Simulation summary

[GGA-PBEsol] SnSi4C5 in Cm, neutral Si vacancy (site 3 of 4), 30-atom cell: calculated width of the largest electronic gap close to E_F = 0.532 eV, calculated electronic gap between occupied and empty levels = 0.000 eV
[GGA-PBE] Li2ZrMoO6 in R3: calculated width of the largest electronic gap close to E_F = 3.097 eV, calculated electronic gap between occupied and empty levels = 3.097 eV
[GGA-PBEsol] tetragonal calcium chromium fluoride CaCrF₄ in I4/mcm, no. 140, neutral V(F) defect, 24-atom cell: calculated width of the largest electronic gap close to E_F = 0.745 eV, calculated electronic gap between occupied and empty levels = 0.745 eV
[GGA-PBEsol] orthorhombic Al1 As2 B1 in I2₁2₁2₁, no. 24: calculated width of the largest electronic gap close to E_F = 0.759 eV, calculated electronic gap between occupied and empty levels = 0.759 eV
[r2SCAN+rVV10] cubic Pb4 Se3 Te1 in Pm3̄m, no. 221: calculated width of the largest electronic gap close to E_F = 0.405 eV, calculated electronic gap between occupied and empty levels = 0.405 eV
[GGA-PBEsol] MgTaNbO6 in P-421m: calculated width of the largest electronic gap close to E_F = 2.422 eV, calculated electronic gap between occupied and empty levels = 2.422 eV
[vdW-DF-C09] rocksalt KI: calculated width of the largest electronic gap close to E_F = 3.887 eV, calculated electronic gap between occupied and empty levels = 3.887 eV; vs observed: band gap 6.3 eV
[BLYP] trigonal potassium sodium chloride K₂NaCl₃ in P3̄m1, no. 164, under +1.5% of biaxial strain in the (0001) plane ({111} on the underlying cubic axes): calculated width of the largest electronic gap close to E_F = 5.076 eV, calculated electronic gap between occupied and empty levels = 5.076 eV
[HSE06] hexagonal ZnTe in P6₃mc, no. 186: calculated width of the largest electronic gap close to E_F = 2.361 eV, calculated electronic gap between occupied and empty levels = 2.361 eV; vs observed: ZnTe (P63mc): band gap 2.3 eV (nanostructure, micro-photoluminescence of single nanowires at room temperature)
[HSE06@PBE] BaHg2Si2Se7 in Pc, neutral Ba interstitial, 24-atom cell: calculated width of the largest electronic gap close to E_F = 1.498 eV, calculated electronic gap between occupied and empty levels = 1.498 eV
[HSE06@PBE] triclinic N1 O7 Si4 in P1, no. 1, close pair: calculated width of the largest electronic gap close to E_F = 3.592 eV, calculated electronic gap between occupied and empty levels = 1.134 eV, total magnetization of the cell = 2 μB, largest local spin magnetic moment μ_spin = 0.329 μB
[r2SCAN+rVV10] orthorhombic lanthanum tantalum oxide LaTaO₄ in Cmc2₁, no. 36: calculated width of the largest electronic gap close to E_F = 3.837 eV, calculated electronic gap between occupied and empty levels = 3.837 eV
[HSE06@PBE] tetragonal As1 Ga4 P2 Sb1 in I4̄, no. 82: calculated width of the largest electronic gap close to E_F = 1.436 eV, calculated electronic gap between occupied and empty levels = 1.436 eV
[HSE06@PBE] triclinic Al2 N4 Nb1 O2 Ta1 in P1, no. 1, C(N) defect (site 3 of 4), 1 in 12: calculated width of the largest electronic gap close to E_F = 2.269 eV, calculated electronic gap between occupied and empty levels = 1.887 eV, total magnetization of the cell = 1 μB, largest local spin magnetic moment μ_spin = 0.187 μB
[r2SCAN+rVV10] trigonal Cd6 S1 Se5 in P3m1, no. 156, Te(Se) defect (site 3 of 5), 1 in 15: calculated width of the largest electronic gap close to E_F = 1.039 eV, calculated electronic gap between occupied and empty levels = 1.039 eV
[HSE06] tungsten telluride WTe₂, Mo(W) defect in a sheet, 1 in 12: calculated width of the largest electronic gap close to E_F = 1.706 eV, calculated electronic gap between occupied and empty levels = 1.706 eV
[HSE06@PBE] monoclinic Ge1 N2 O1 Si1 in P2₁, no. 4: calculated width of the largest electronic gap close to E_F = 5.451 eV, calculated electronic gap between occupied and empty levels = 5.451 eV
[HSE06@PBE] Al2Te3 in R3, neutral Te vacancy (site 1 of 4), 30-atom cell: calculated width of the largest electronic gap close to E_F = 1.330 eV, calculated electronic gap between occupied and empty levels = 1.330 eV; vs observed: undoped Al2Te3 (phase not stated): band gap 2.5 eV
[PBE+rVV10L] ZrSnS4 in Imma, Se substituting for S (next to 1 Sn and 2 Zr), 1 in 16: calculated width of the largest electronic gap close to E_F = 0.321 eV, calculated electronic gap between occupied and empty levels = 0.321 eV
[HSE06@PBE] t-BaSnF₄, Pb(Sn) defect, 1 in 4: calculated width of the largest electronic gap close to E_F = 4.123 eV, calculated electronic gap between occupied and empty levels = 4.123 eV
[HSE06] monoclinic scandium aluminum nitride ScAlN₂ in Cm, no. 8: calculated width of the largest electronic gap close to E_F = 1.938 eV, calculated electronic gap between occupied and empty levels = 1.938 eV
[HSE06@PBE] trigonal In4 S1 Se3 in P3m1, no. 156: calculated width of the largest electronic gap close to E_F = 1.077 eV, calculated electronic gap between occupied and empty levels = 1.077 eV
[TPSS] wurtzite SiC, Ga(Si) defect, 12.5% Ga: calculated width of the largest electronic gap close to E_F = 2.105 eV, calculated electronic gap between occupied and empty levels = 0.000 eV; vs observed: undoped SiC (2H, P63mc): band gap 3.2 eV
[r²SCAN] Si2GeSn in P-4m2, neutral Si-on-Sn antisite, 32-atom cell: calculated width of the largest electronic gap close to E_F = 0.428 eV, calculated electronic gap between occupied and empty levels = 0.428 eV
[HSE06@PBE] wurtzite LiF: calculated width of the largest electronic gap close to E_F = 9.908 eV, calculated electronic gap between occupied and empty levels = 9.908 eV; vs observed: LiF (Fm-3m): band gap 13.6 eV (direct, at zone centre)
[GGA-PBEsol] trigonal magnesium cadmium zinc oxide MgCdZn₂O₄ in P3m1, no. 156: calculated width of the largest electronic gap close to E_F = 0.470 eV, calculated electronic gap between occupied and empty levels = 0.470 eV
[HSEsol] trigonal indium aluminum phosphide InAlP₂ in P3m1, no. 156, Si(P) defect (next to 1 Al and 3 In), 1 in 18: calculated width of the largest electronic gap close to E_F = 1.364 eV, calculated electronic gap between occupied and empty levels = 0.082 eV, total magnetization of the cell = 1 μB, largest local spin magnetic moment μ_spin = 0.116 μB; vs observed: In0.5Al0.5P (zincblende random alloy, F-43m): smallest direct gap 2.6 eV (film, low-temperature optical absorption)
[PBE+D3(BJ)] trigonal Mo1 S1 Se3 W1 in P3m1, no. 156: calculated width of the largest electronic gap close to E_F = 0.716 eV, calculated electronic gap between occupied and empty levels = 0.716 eV
[HSE06@PBE] trigonal Al1 As1 Ga2 P2 in P3m1, no. 156, neutral P(As) defect, 24-atom cell: calculated width of the largest electronic gap close to E_F = 2.151 eV, calculated electronic gap between occupied and empty levels = 2.151 eV
[HSEsol] HfZr3O8 in I-42m, Ta substituting for Zr (site 1 of 2), 1 in 12: calculated width of the largest electronic gap close to E_F = 4.227 eV, calculated electronic gap between occupied and empty levels = 1.061 eV, total magnetization of the cell = 1 μB
[r2SCAN+rVV10] monoclinic Hf1 S1 Se1 in P2₁/m, no. 11, Te(S) defect, 1 in 8: calculated width of the largest electronic gap close to E_F = 0.891 eV, calculated electronic gap between occupied and empty levels = 0.891 eV
[revTPSS] monoclinic Ge2 O8 Si1 Sn1 in P2, no. 3, neutral Si(Ge) defect (site 1 of 2), 24-atom cell: calculated width of the largest electronic gap close to E_F = 2.420 eV, calculated electronic gap between occupied and empty levels = 2.420 eV